- NiPd2PtSi2 in P-4m2, +0.75% biaxial strain in the (100) plane: GGA-PBEsol density of states within about 0.2 eV of the Fermi level 0.530 states/eV per atom, energy relative to the unstrained cell 1.241 meV/atom, mean in-plane stress, positive in tension 1.660 GPa
- Al2InYO6 in R32: DFT-LDA volume 9.7 Å³ per atom
- Al5Ta in P-3m1: GGA-PBEsol density of states within about 0.4 eV of the Fermi level 0.464 states/eV per atom
- PtSi in F-43m: GGA-PBE (remark: doubtful: it includes the strain energy of another functional's geometry) energy relative to the Pnma structure 278.6 meV/atom
- ceria (CeO2) in Fm-3m, +4.5% uniaxial strain along [111]: GGA-PBE lowest optical phonon at the zone centre (negative if imaginary) 232.4 cm⁻¹, mean electronic relative permittivity 7.918, long-wavelength refractive index (mean over directions) 2.814 [measured: unstrained CeO2 (Fm-3m): electronic permittivity = 5.31 (single crystal, transmissivity and reflectivity); unstrained CeO2 (cubic, Fm-3m): refractive index = 2.2 (at 5000 nm)]
- NbTi in R-3m: PW91 density of states within about 0.4 eV of the Fermi level 1.652 states/eV per atom
- K4Pd3CoF12 in P-1: PBE+U lattice constant a 7.368 Å, lattice constant b 7.371 Å, lattice constant c 7.374 Å
- W2Mo2SeTe7 in P3m1, -1% biaxial strain in the (0001) plane: optB88-vdW volume 26.1 Å³ per atom
- Rb5Cl3Br2 in Immm, -0.5% biaxial strain in the (001) plane: GGA-PBEsol energy relative to the unstrained cell 0.319 meV/atom, mean in-plane stress, positive in tension -0.140 GPa
- MnTiSr2O6 in Fm-3m, +2.4% biaxial strain in the (001) plane: DFT-LDA density 5.491 g/cm³, mean distance to the nearest neighbour 2.047 Å, shortest distance from Ti to its first shell of neighbours 1.898 Å, longest distance from Ti to its first shell of neighbours 1.978 Å, strain normal to the (001) plane -1.392 %
- W3Ti2Si4 in C2/m: r²SCAN density 9.673 g/cm³, mean distance to the nearest neighbour 2.571 Å, lattice constant a 12.30 Å, lattice constant b 4.586 Å, lattice constant c 4.801 Å, β of the conventional cell 105.6 °
- HfZnO3 in R3c: GGA-PBEsol hole mass (harmonic mean over directions) 2.734 m_e
- RuNi in Pm-3m, at 1.5 GPa: GGA-PBEsol lattice constant a 2.874 Å, density 11.17 g/cm³, mean distance to the nearest neighbour 2.489 Å, mean distance from the Ru site to its 8 nearest neighbours 2.489 Å
- alpha-Li3N, +1% biaxial strain in the (0001) plane: MACE-MPA-0 (machine-learned potential) volume 11.1 Å³ per atom [measured: unstrained Li3N (P6/mmm): volume = 11.36 Å³/atom (diffraction)]
- hcp Hf: WC density of states within about 0.2 eV of the Fermi level 0.822 states/eV per atom, mean Fermi velocity 3.762 10⁵ m/s
- Ga2CuInO4 in P-6m2, +1.6% biaxial strain in the (10-10) plane: r²SCAN computed band gap 0.00 eV